{"compound": "LaNiGa2", "space_group": "Cmmm, No. 65", "system": "+3.6% strain along [010], no Poisson relaxation", "method": "r2SCAN", "average DOS within approximately ±0.2 eV of the Fermi level [states/eV per atom]": 0.630}
{"compound": "SnPtS4", "space_group": "P2/m, No. 10", "method": "r2SCAN+D3(BJ)", "directionally averaged hole effective mass (harmonic mean) [m0]": 0.857}
{"compound": "CuCd2GaS4", "space_group": "I-42m", "method": "r2SCAN", "B0 [GPa]": 70}
{"compound": "LaYO3 (lanthanum yttrium oxide)", "space_group": "P3m1, No. 156", "system": "at a pressure of 7.5 GPa", "method": "PBEsol", "volume [Å³/atom]": 13.9}
{"compound": "Ge2SiC", "space_group": "P-4m2, No. 115", "system": "(100)-plane biaxial strain: +1%", "method": "PET-MAD-S 1.6 (machine-learned potential)", "volume [Å³/atom]": 16.6}
{"compound": "PbCaRu2O6", "space_group": "I-42m, No. 121", "method": "MACE-MPA-0 (machine-learned potential)", "formation energy from the elements [eV/atom]": -1.48}
{"compound": "SiGe", "space_group": "P3m1, No. 156", "system": "+2% equibiaxial strain in (10-10), other strain components zero", "method": "PET-MAD-S 1.6 (machine-learned potential)", "strain-induced change in total energy [meV atom⁻¹]": 9.940, "average in-plane stress (σxx + σyy)/2 (tensile > 0) [GPa]": 3.482}
{"compound": "Sn2ZnO3", "space_group": "C2/m, No. 12", "method": "PBEsol", "volume [Å³/atom]": 15.9}
{"compound": "Mg2HgZnSe4", "space_group": "P4mm, No. 99", "method": "PBEsol", "remark": "without LO-TO splitting", "highest-frequency Γ mode without LO–TO splitting [cm^-1]": 229}
{"compound": "CdMgTe2", "space_group": "P-4m2, No. 115", "method": "PBE", "volume [Å³/atom]": 35.3}
{"compound": "Cu2Ga3Al3", "space_group": "P-4m2, No. 115", "method": "PBEsol", "volume [Å³/atom]": 15.0}
{"compound": "Al4AsPO3", "space_group": "P-6m2", "method": "PBE", "formation energy from the elements [eV/atom]": -1.03}
{"compound": "GeInSb3S7", "space_group": "P3m1, No. 156", "method": "LDA", "CBM effective mass [m0]": 0.23}
{"compound": "PbTiCSn", "space_group": "P3m1, No. 156", "method": "PET-OMat-S (machine-learned potential)", "remark": "without LO-TO splitting", "highest-frequency Γ mode without LO–TO splitting [cm^-1]": 609}
{"compound": "ST12 germanium", "method": "MACE-MPA-0 (machine-learned potential)", "volume [Å³/atom]": 22.0, "observed": "volume = 20.45 Å³/atom (diffraction)"}
{"compound": "tetrataenite (NiFe)", "system": "at a pressure of 9 GPa", "method": "PBEsol", "remark": "without LO-TO splitting", "highest-frequency Γ mode without LO–TO splitting [cm^-1]": 323}